Simulation summary

| Crystal | Space group | System | Theory | Volume [Å³/atom] | measured |
|---|---|---|---|---|---|
| NaCl-type NaBr | - | (001) in-plane biaxial strain of +1.5% | PET-OMat-S (machine-learned potential) | 28.1 | unstrained NaBr (Fm-3m): volume = 26.65 Å³/atom (305 K, diffraction) |
| ordered Sn0.125Ge0.75Si0.125 | P3m1 | - | PBEsol | 23.8 | - |